DFT results

| Formula | Symmetry | lab value | Method | Result |
|---|---|---|---|---|
| lanthanum europium telluride LaEuTe₄ | P4mm, #99 | - | r2SCAN+rVV10 | La 5d orbital occupancy per atom 2.0; La 4f orbital occupancy per atom 0.2; normalized first moment of the occupied La 4f projected density of states about E_F -1.55 eV; Eu 5d orbital occupancy per atom 1.7; Eu 4f orbital occupancy per atom 6.7; normalized first moment of the occupied Eu 4f projected density of states about E_F -0.27 eV |
| Li2WO4-IV | C2/c | volume 10.36 Å³/atom (diffraction) | DFT (r2SCAN) | volume per atom 10.3 Å3/atom |
| sodium lithium yttrium telluride NaLiY₂Te₄ | P2/m, #10 | - | r2SCAN+rVV10 | mean Bader charge on sodium atoms 0.85 e; mean Bader charge on lithium atoms 0.91 e; mean Bader charge on yttrium atoms 1.87 e; mean Bader charge on tellurium atoms -1.38 e |
| ClHYb | P4/nmm, #129 | - | DFT (r2SCAN) | mean Bader charge on ytterbium atoms 1.53 e; mean Bader charge on hydrogen atoms -0.71 e; mean Bader charge on chlorine atoms -0.83 e |
| cesium lithium titanium oxide CsLiTiO₃ | Cmcm, #63 | - | DFT (r2SCAN) | electron effective mass m_n* (density of states) 3.3 m_0; effective density of states for electrons at T = 300 K 1.5e+20 cm⁻³; energy separation to the next conduction band 0.69 eV; effective mass of holes 2.9 m_0; density of states effective mass of holes 5.4 m_0; N_V (300 K) 3.1e+20 cm⁻³ |
| NaMgZn2F8 | C2/m | - | hybrid DFT (HSE06) | calculated spin-resolved band gap (one channel) 8.29 eV |
| AlC₂SeZr₄ | P-6m2, #187 | - | DFT (r2SCAN) | orbital-resolved DOS at E_F for Zr 4d (eV⁻¹ per Zr atom) 0.33; orbital-resolved DOS at E_F for Al 3p (eV⁻¹ per Al atom) 0.13; orbital-resolved DOS at E_F for C 2p (eV⁻¹ per C atom) 0.023; orbital-resolved DOS at E_F for Se 4p (eV⁻¹ per Se atom) 0.024 |
| silver vanadium oxide AgV₃O₈ | P2₁/m, #11 | - | DFT (r2SCAN) | calculated bandgap energy 0.94 eV |